At the DFT (LDA) level, B3 beryllium telluride (at 6 GPa) shows a Hill-averaged shear modulus G_H of 47.81 GPa, a Young's modulus E in the Hill approximation of 121.4 GPa, a stiffness matrix element C11 of 132.7 GPa, a stiffness matrix element C12 of 65.19 GPa and a stiffness matrix element C44 of 60.37 GPa. In the lab, BeTe (F-43m) shows a C11 of 89 GPa (film, Raman frequencies of folded acoustic phonons).
According to DFT-PBEsol, K3AuO (space group Pm-3m) (-0.5% biaxial strain in the (001) plane) has a Hill-averaged shear modulus G_H of 12.93 GPa, a Young's modulus E in the Hill approximation of 32.38 GPa, an elastic strain energy of 0.257 meV atom⁻¹, an average in-plane stress (σ_xx + σ_yy)/2 (tensile > 0) of -0.267 GPa and a ν_H of 0.253.
According to PET-OMAD-S (machine-learned potential), HgZn2S2Te (space group P3m1, trigonal) has a Hill-averaged shear modulus G_H of 20.95 GPa, a Young's modulus E in the Hill approximation of 56.21 GPa, a stiffness matrix element C11 of 90.18 GPa, a stiffness matrix element C12 of 43.09 GPa, a stiffness matrix element C13 of 39.77 GPa and a stiffness matrix element C33 of 106.5 GPa.
At the DFT-PBEsol level, rock-salt strontium selenide shows a Hill-averaged shear modulus G_H of 29.25 GPa, a Young's modulus E in the Hill approximation of 72.27 GPa, a stiffness matrix element C11 of 106.8 GPa, a stiffness matrix element C12 of 14.82 GPa and a stiffness matrix element C44 of 21.42 GPa.
At the PET-MAD-S 1.6+D3(BJ) (machine-learned potential) level, RbN3 (rubidium azide) (space group P4/mmm, tetragonal) shows a Hill-averaged shear modulus G_H of 6.64 GPa, a Young's modulus E in the Hill approximation of 18.08 GPa, a stiffness matrix element C11 of 31.45 GPa, a stiffness matrix element C12 of 9.03 GPa, a stiffness matrix element C13 of 14.45 GPa and a stiffness matrix element C33 of 74.01 GPa.
According to DFT-PBEsol, Sr2PI (space group R-3m, rhombohedral) has a Hill-averaged shear modulus G_H of 19.50 GPa, a Young's modulus E in the Hill approximation of 48.55 GPa, a stiffness matrix element C11 of 63.68 GPa, a stiffness matrix element C12 of 18.00 GPa and a stiffness matrix element C13 of 19.12 GPa.
At the PET-OMAD-S (machine-learned potential) level, cubic perovskite potassium tantalate shows a Hill-averaged shear modulus G_H of 119.9 GPa, a Young's modulus E in the Hill approximation of 297.9 GPa, a stiffness matrix element C11 of 428.9 GPa, a stiffness matrix element C12 of 74.64 GPa, a stiffness matrix element C44 of 91.88 GPa and a ν_H of 0.242. In experiments on KTaO3 (Pm-3m), the shear modulus is 124 GPa, the Young's modulus is 316 GPa, the C11 is 393.6 GPa, the C12 is 103 GPa (cubic, single crystal, 298 K), the C44 is 109 GPa (cubic, single crystal, 298 K) and the Poisson's ratio is 0.27.
According to PET-OMAD-S (machine-learned potential), TiAl2Ru3 (space group P4/mmm, tetragonal) has a Hill-averaged shear modulus G_H of 101.0 GPa, a Young's modulus E in the Hill approximation of 260.1 GPa, a stiffness matrix element C11 of 336.4 GPa, a stiffness matrix element C12 of 143.0 GPa, a stiffness matrix element C13 of 136.3 GPa and a stiffness matrix element C33 of 335.6 GPa.
According to PET-OMat-S (machine-learned potential), Al3PAs2 (space group I-4m2, tetragonal) has a Hill-averaged shear modulus G_H of 41.61 GPa, a Young's modulus E in the Hill approximation of 104.7 GPa, a stiffness matrix element C11 of 136.2 GPa, a stiffness matrix element C12 of 27.58 GPa, a stiffness matrix element C13 of 52.66 GPa and a stiffness matrix element C33 of 109.6 GPa.
At the EAM (force field) level, Ag3Pb (space group Pm-3m, cubic) shows a Hill-averaged shear modulus G_H of 17.36 GPa, a Young's modulus E in the Hill approximation of 48.47 GPa, a highest Gamma-point phonon wavenumber of the calculated cell of 130.2 cm^-1, a mixing energy relative to Pb and Ag in the Fm-3m structure of 53.83 meV atom⁻¹, a ν_H of 0.396 and an isotropic aggregate V_P of 3.046 km/s.
According to DFT-PBEsol, CdZn3O4 (space group Cm, monoclinic) has a Hill-averaged shear modulus G_H of 30.28 GPa, a Young's modulus E in the Hill approximation of 84.28 GPa, a ν_H of 0.392, an isotropic aggregate V_P of 5.322 km/s and a polycrystalline shear wave velocity of 2.245 km/s.
According to PET-OMat-S (machine-learned potential), Mg3PbSe4 (space group Pm-3m) has a Hill-averaged shear modulus G_H of 34.48 GPa, a Young's modulus E in the Hill approximation of 86.17 GPa, a highest Gamma-point phonon wavenumber of the calculated cell of 160.3 cm^-1, an alloy formation enthalpy from the Fm-3m parent compounds PbSe and MgSe of 112.0 meV atom⁻¹, a ν_H of 0.249 and an isotropic aggregate V_P of 4.454 km/s.
At the PET-OMAD-S (machine-learned potential) level, Ti2HfCN2 (space group I4/mmm, tetragonal) shows a Hill-averaged shear modulus G_H of 167.3 GPa, a Young's modulus E in the Hill approximation of 412.2 GPa, a stiffness matrix element C11 of 463.3 GPa, a stiffness matrix element C12 of 182.4 GPa, a stiffness matrix element C13 of 103.4 GPa and a stiffness matrix element C33 of 604.6 GPa.
At the MACE-MPA-0 (machine-learned potential) level, HfTaNb2C4 (space group P4/mmm, tetragonal) shows a Hill-averaged shear modulus G_H of 205.1 GPa, a Young's modulus E in the Hill approximation of 509.2 GPa, a stiffness matrix element C11 of 677.4 GPa, a stiffness matrix element C12 of 156.6 GPa, a stiffness matrix element C13 of 154.3 GPa and a stiffness matrix element C33 of 666.4 GPa.
According to DFT-PBEsol, zinc-blende cadmium telluride (space group F-43m, cubic) (-1% biaxial strain in the (001) plane) has a Hill-averaged shear modulus G_H of 13.92 GPa, a Young's modulus E in the Hill approximation of 37.67 GPa, an elastic strain energy of 0.972 meV atom⁻¹, an average in-plane stress (σ_xx + σ_yy)/2 (tensile > 0) of -0.417 GPa and a ν_H of 0.353. Measurements on unstrained CdTe (F-43m) find a shear modulus of 14.2 GPa. Measurements on unstrained CdTe (zincblende, F-43m) find a Young's modulus of 37 GPa and a Poisson's ratio of 0.41.
At the DFT-PBEsol level, Cd2SeTe (space group P-4m2, tetragonal) shows a Hill-averaged shear modulus G_H of 14.53 GPa, a Young's modulus E in the Hill approximation of 39.47 GPa, a stiffness matrix element C11 of 71.21 GPa, a stiffness matrix element C12 of 28.62 GPa and a stiffness matrix element C13 of 40.48 GPa.
According to PET-OMat-S (machine-learned potential), PbCdSe2 (space group R-3m, rhombohedral) has a Hill-averaged shear modulus G_H of 21.67 GPa, a Young's modulus E in the Hill approximation of 57.25 GPa, a stiffness matrix element C11 of 80.77 GPa, a stiffness matrix element C12 of 42.04 GPa, a stiffness matrix element C13 of 38.08 GPa and a stiffness matrix element C33 of 82.02 GPa.
According to PET-MAD-S 1.6 (machine-learned potential), MoVC2 (space group R3m, rhombohedral) has a Hill-averaged shear modulus G_H of 47.18 GPa, a Young's modulus E in the Hill approximation of 131.8 GPa, a stiffness matrix element C11 of 264.8 GPa, a stiffness matrix element C12 of 168.4 GPa, a stiffness matrix element C13 of 188.1 GPa and a stiffness matrix element C33 of 301.5 GPa.
At the PET-OMAD-S (machine-learned potential) level, Mg3CdTe4 (space group Cm) shows a Hill-averaged shear modulus G_H of 11.66 GPa, a Young's modulus E in the Hill approximation of 31.64 GPa, a highest Gamma-point phonon wavenumber of the calculated cell of 271.9 cm^-1, an alloy formation enthalpy from the P63mc parent compounds CdTe and MgTe of 2.936 meV atom⁻¹, a ν_H of 0.356 and an isotropic aggregate V_P of 3.484 km/s.
According to PET-OMAD-S (machine-learned potential), TaHfC2 (space group P4/mmm, tetragonal) has a Hill-averaged shear modulus G_H of 168.0 GPa, a Young's modulus E in the Hill approximation of 416.8 GPa, a stiffness matrix element C11 of 476.6 GPa, a stiffness matrix element C12 of 224.4 GPa, a stiffness matrix element C13 of 95.38 GPa and a stiffness matrix element C33 of 624.6 GPa. In the lab, TaHfC2 (alloy, Fm-3m) shows a Young's modulus of 549 GPa (95.7% dense).
According to PET-OMAD-S (machine-learned potential), Ba (space group Im-3m) has a Hill-averaged shear modulus G_H of 5.26 GPa, a Young's modulus E in the Hill approximation of 12.58 GPa, a stiffness matrix element C11 of 13.08 GPa, a stiffness matrix element C12 of 3.79 GPa, a stiffness matrix element C44 of 5.72 GPa and a ν_H of 0.196. In the lab, it shows a shear modulus of 4.86 GPa (A2, 298 K), a Young's modulus of 12.4 GPa (bcc), a C11 of 12.6 GPa (single crystal), a C12 of 8 GPa (single crystal), a C44 of 10 GPa (bcc) and a Poisson's ratio of 0.28 (A2, 298 K).
At the DFT-PBEsol level, rock-salt strontium sulfide (space group Fm-3m, cubic) shows a Hill-averaged shear modulus G_H of 34.63 GPa, a Young's modulus E in the Hill approximation of 85.39 GPa, a stiffness matrix element C11 of 123.1 GPa, a stiffness matrix element C12 of 18.38 GPa, a stiffness matrix element C44 of 26.11 GPa and a highest Gamma-point phonon wavenumber of the calculated cell of 217.7 cm^-1.
At the PET-OMAD-S (machine-learned potential) level, Ta6SnSb (space group Pm-3, cubic) shows a Hill-averaged shear modulus G_H of 77.85 GPa, a Young's modulus E in the Hill approximation of 204.6 GPa, a highest Gamma-point phonon wavenumber of the calculated cell of 213.9 cm^-1, a ν_H of 0.314, an isotropic aggregate V_P of 4.340 km/s and a polycrystalline shear wave velocity of 2.259 km/s.
According to DFT-PBEsol, ScAlN2 (space group P-4m2, tetragonal) (+2% biaxial strain in the (001) plane) has a Hill-averaged shear modulus G_H of 58.39 GPa, a Young's modulus E in the Hill approximation of 156.3 GPa, a stiffness matrix element C11 of 275.4 GPa, a stiffness matrix element C12 of 73.88 GPa and a stiffness matrix element C13 of 142.1 GPa.
At the PET-MAD-S 1.6 (machine-learned potential) level, HfZrNb2N4 (space group P-6m2, hexagonal) shows a Hill-averaged shear modulus G_H of 178.2 GPa, a Young's modulus E in the Hill approximation of 428.4 GPa, a stiffness matrix element C11 of 484.2 GPa, a stiffness matrix element C12 of 139.5 GPa, a stiffness matrix element C13 of 89.22 GPa and a stiffness matrix element C33 of 550.5 GPa.
According to PET-OMAD-S (machine-learned potential), TiAl3-type TlPd3 (space group I4/mmm) has a Hill-averaged shear modulus G_H of 45.12 GPa, a Young's modulus E in the Hill approximation of 123.4 GPa, a stiffness matrix element C11 of 203.2 GPa, a stiffness matrix element C12 of 109.8 GPa, a stiffness matrix element C13 of 146.2 GPa and a stiffness matrix element C33 of 191.4 GPa.
According to DFT-PBEsol, zinc-blende boron phosphide (space group F-43m, cubic) (+3% biaxial strain in the (001) plane) has a Hill-averaged shear modulus G_H of 152.1 GPa, a Young's modulus E in the Hill approximation of 336.2 GPa, an elastic strain energy of 23.69 meV atom⁻¹, an average in-plane stress (σ_xx + σ_yy)/2 (tensile > 0) of 10.52 GPa and a ν_H of 0.105. In experiments on unstrained BP (F-43m), the shear modulus is 136 GPa, the Young's modulus is 324 GPa and the Poisson's ratio is 0.19.
According to DFT-PBEsol, L12 Pd3Pt (space group Pm-3m, cubic) has a Hill-averaged shear modulus G_H of 58.54 GPa, a Young's modulus E in the Hill approximation of 161.7 GPa, a highest Gamma-point phonon wavenumber of the calculated cell of 223.5 cm^-1, a mixing energy relative to Pd and Pt in the Fm-3m structure of -22.41 meV atom⁻¹, a ν_H of 0.381 and an isotropic aggregate V_P of 4.571 km/s.
At the PET-OMAD-S (machine-learned potential) level, half-Heusler YPdBi (space group F-43m) shows a Hill-averaged shear modulus G_H of 41.15 GPa, a Young's modulus E in the Hill approximation of 105.8 GPa, a stiffness matrix element C11 of 134.5 GPa, a stiffness matrix element C12 of 56.45 GPa, a stiffness matrix element C44 of 42.62 GPa and a ν_H of 0.286.
According to PET-MAD-S 1.6 (machine-learned potential), HfSiC2 (space group P-4m2, tetragonal) has a Hill-averaged shear modulus G_H of 61.86 GPa, a Young's modulus E in the Hill approximation of 165.6 GPa, a stiffness matrix element C11 of 307.1 GPa, a stiffness matrix element C12 of 83.18 GPa, a stiffness matrix element C13 of 140.8 GPa and a stiffness matrix element C33 of 200.2 GPa.
According to PET-MAD-S 1.6 (machine-learned potential), RuIrAgCu (space group P3m1, trigonal) has a Hill-averaged shear modulus G_H of 86.89 GPa, a Young's modulus E in the Hill approximation of 225.2 GPa, a stiffness matrix element C11 of 377.2 GPa, a stiffness matrix element C12 of 137.1 GPa, a stiffness matrix element C13 of 87.90 GPa and a stiffness matrix element C33 of 297.9 GPa.
At the DFT-PBEsol level, tetragonal lithium metaborate shows a Hill-averaged shear modulus G_H of 113.8 GPa, a Young's modulus E in the Hill approximation of 277.4 GPa, a stiffness matrix element C11 of 327.4 GPa, a stiffness matrix element C12 of 42.40 GPa and a stiffness matrix element C13 of 129.3 GPa.